Simulation summary

When Si2S3O [C2] is calculated with PBEsol, the atomic volume is 20 Å3/atom. When tetragonal scheelite bismuth vanadate is calculated with PET-OMat-S+D3(BJ) (machine-learned potential), the atomic volume is 13 Å3/atom. When BiVO4 (Pbcn) is measured, the volume is 13.51 Å³/atom (diffraction). We ran LDA on cubic germanium telluride and found that its atomic volume is 25 Å3/atom. In experiments on it, the volume is 27.27 Å³/atom (diffraction). When Al3BiSb2O6 [C2/m] is calculated with MACE-MPA-0 (machine-learned potential), the atomic volume is 13 Å3/atom.